DFT (r2SCAN) run on trigonal AlBGaN3 [P3m1] finished: directionally averaged hole effective mass (harmonic mean) = 0.566 m_e
DFT-PBEsol run on CuAu-type As2GaIn, -1% biaxial strain parallel to (001) finished: V/N = 25.1 Å^3/atom
DFT-PBE run on orthorhombic CrLuSn4 [Cmmm] finished: unit cell dimension a = 4.449 Å, length of lattice vector b = 29.39 Å, c = 4.493 Å
B3LYP run on rock-salt BaS [Fm-3m], +1% uniaxial strain along [110] finished: theoretical E_gap = 3.59 eV; vs expt.: unstrained BaS (NaCl type, Fm-3m): band gap 3.81 eV (single crystal, 2 K, indirect, X conduction band to Gamma valence band)
revTPSS run on hcp Cd [P63/mmc] finished: V/N = 21.0 Å^3/atom; vs expt.: volume 21.59 Å³/atom (diffraction)
PET-MAD-S 1.6 (machine-learned potential) run on cubic CdF8Sr3 [Pm-3m] finished: softest optical mode frequency at q = 0 (negative if unstable) = 51.53 1/cm
PBE+D3(BJ) run on CdI2-type I2Mg [P-3m1] finished: unit cell dimension a = 4.121 Å, c = 6.826 Å, crystal density = 4.600 g/cc, avg. NN distance rNN = 2.911 Å, d_min(I–first shell) = 2.911 Å, longest I bond length in the first coordination shell = 2.911 Å; vs expt.: a = 4.148, c = 6.894 Å (hexagonal), density 4.43 g/cm³ (observed density)
DFT-PBEsol run on ZnSnPAs [I212121], +1.5% uniaxial strain along [001], other dimensions held finished: avg. NN distance rNN = 2.441 Å, d_min(As–first shell) = 2.463 Å, longest As bond length in the first coordination shell = 2.614 Å
PBE+D3 run on layered hexagonal AlN [P6_3/mmc] finished: low-frequency dielectric constant = 26.2; vs expt.: AlN (wurtzite, P63mc): static permittivity 9.14
DFT (r2SCAN) run on FeTe [Cmcm] (remark: not the ground state) finished: net magnetic moment μ = 0.00 μB per atom
r²SCAN+rVV10 run on TaW2MoS8 [Pmm2] finished: unit cell dimension a = 3.217 Å, length of lattice vector b = 12.30 Å, c = 5.577 Å, crystal density = 6.778 g/cc, avg. NN distance rNN = 2.417 Å, d_min(W–first shell) = 2.417 Å
PET-OMat-S (machine-learned potential) run on orthorhombic InNi2Sb [Immm], at a pressure of 4 GPa finished: softest optical mode frequency at q = 0 (negative if unstable) = 73.90 1/cm
revTPSS run on tetragonal CaHf2O6Sr [P4/mmm] (remark: doubtful: it includes the strain energy of another functional's geometry) finished: formation energy per atom = -3.33 eV/atom
DFT-PBE run on trigonal Ge2SiSn [P3m1], [1-100] axis strained uniaxially by -3% finished: elastic strain energy = 6.972 meV/atom, σ (uniaxial, tension positive) = -2.808 GPa
PBE+U run on rutile F2Mn, +1.2% biaxial strain parallel to (001) (remark: not the ground state) finished: largest single-site spin moment (m_max) = 4.510 μB; vs expt.: unstrained F2Mn (rutile, P42/mnm): ordered moment 5 μB (for Mn)
DFT (r2SCAN) run on defect chalcopyrite CdGa2Se4, +1.5% biaxial strain parallel to (110) finished: directionally averaged hole effective mass (harmonic mean) = 0.381 m_e, elastic strain energy = 2.501 meV/atom, avg. in-plane stress (+ = tension) = 1.121 GPa